PET-OMat-S (machine-learned potential) run on Cd4SnS3Te2 (I4mm) finished: average volume per atom = 25.3 A^3/atom
PBEsol+D3(BJ) run on rutile GeO₂ (No. 136), at a pressure of 6 GPa (remark: without LO-TO splitting) finished: ω_max(Γ) = 883 cm-1 [lab value: GeO2 (rutile, P42/mnm) at ambient pressure: highest zone-centre phonon 870 cm⁻¹ (single crystal, B2g, Raman)]
RPBE run on orthorhombic Cu₃Mn (No. 47) (remark: not the ground state) finished: near-Fermi-level density of states (DOS, window half-width ≈ 0.2 eV) = 0.544 states/eV per atom, average vF = 4.792 10⁵ m/s, spin polarisation of the electronic states near the Fermi level = -48.09 %, maximum local spin moment = 3.413 μ_B
GGA-PBEsol run on SnSSe, sheet, -1.2% uniaxial strain along a shortest lattice vector (remark: doubtful) finished: CBM depth below vacuum = 5.40 eV
PET-OMat-S (machine-learned potential) run on rhombohedral PbSi₃CGe₃ (No. 160) finished: average volume per atom = 20.6 A^3/atom
DFT-LDA run on orthorhombic V₃CrO₈ (No. 71) finished: near-Fermi-level density of states (DOS, window half-width ≈ 0.4 eV) = 0.489 states/eV per atom, spin polarisation of the electronic states near the Fermi level = 65.92 %, maximum local spin moment = 2.352 μ_B
PBE+D3(BJ) run on monoclinic VPtS₄ (No. 10) (remark: without LO-TO splitting) finished: ω_max(Γ) = 336 cm-1
MACE-MPA-0 (machine-learned potential) run on trigonal Rh₃Si₂ (No. 164), (0001)-plane biaxial strain: +1% finished: average volume per atom = 14.2 A^3/atom
GGA-PBE run on cubic ScAs (No. 225), at a pressure of 16 GPa finished: near-Fermi-level density of states (DOS, window half-width ≈ 0.2 eV) = 0.134 states/eV per atom
GGA-PBE run on monoclinic In₂Ag₃Bi₂ (No. 12), constrained to the In₂Ag₃Sn₂ lattice finished: avg. NN distance rNN = 2.933 Å, average distance from the Bi site to its 6 nearest neighbors = 3.045 Å
MS2 run on rock salt ZrN (No. 225) finished: average volume per atom = 12.0 A^3/atom [lab value: volume 11.99 Å³/atom (diffraction)]
GGA-PBEsol run on orthorhombic Hf₂AlB₂ (No. 65) finished: mass density = 10.35 g/cm^3, avg. NN distance rNN = 2.209 Å, a-axis lattice constant = 3.152 Å, b lattice parameter = 11.74 Å, c-axis lattice parameter = 3.518 Å, average distance from the Hf site to its 6 nearest neighbors = 2.494 Å
DFT-LDA run on CrVO4-type PVO4 (Cmcm), spins ferromagnetic finished: near-Fermi-level density of states (DOS, window half-width ≈ 0.4 eV) = 0.489 states/eV per atom, spin polarisation of the electronic states near the Fermi level = 99.42 %, maximum local spin moment = 1.804 μ_B [lab value: PVO4 (Cmcm): ordered moment 0.8 μB (for V, 2 K, neutron powder diffraction)]
MACE-MPA-0 (machine-learned potential) run on monoclinic CuAl₂B₆ (No. 12) finished: compression modulus = 189 GPa
GGA-PBEsol run on ZrMo2NbN4 (Cmmm) finished: heat of formation = -0.93 eV per atom
GGA-PBEsol run on Al6P5As (C222) finished: mass density = 2.603 g/cm^3, avg. NN distance rNN = 2.375 Å, a-axis lattice constant = 5.503 Å, b lattice parameter = 16.50 Å, c-axis lattice parameter = 5.503 Å, average distance from the Al site to its 4 nearest neighbors = 2.383 Å
GGA-PBEsol run on monoclinic Ba₂BiTaO₆ (No. 14) finished: calculated energy gap = 0.00 eV [lab value: Ba2BiTaO6 (R-3): band gap 3.2 eV (film, 40 nm, optical absorption)]
DFT-LDA run on tetragonal Cr₂Fe₂C (No. 123) (remark: doubtful) finished: calculated energy gap = 0.00 eV
r²SCAN run on antiperovskite Mn₃GaC (No. 221), spin-polarized, FM finished: calculated energy gap = 0.00 eV
r²SCAN run on alpha-Bi₂O₃, (010)-plane biaxial strain: -3% finished: hole effective mass (harmonic mean over directions) = 1.185 mₑ, energy relative to the unstrained structure = 13.86 meV atom⁻¹, average of the two in-plane principal stresses (tension taken as positive) = -4.371 GPa
r²SCAN run on monoclinic LaLuAl₂O₆ (No. 14) finished: average volume per atom = 12.9 A^3/atom
PET-OMAD-S (machine-learned potential) run on monoclinic Hf₂CN (No. 12), P3̄m1 atomic arrangement finished: relative energy E_rel (reference: C2/m ordering) = 4.583 meV atom⁻¹
GGA-PBEsol run on CaC2-type BaO₂, +3% axial strain in the [110] direction finished: calculated minimum direct energy gap = 1.958 eV
HSE06@PBE run on AlB5N6 (P-6m2), at 0.5 GPa finished: calculated minimum direct energy gap = 5.202 eV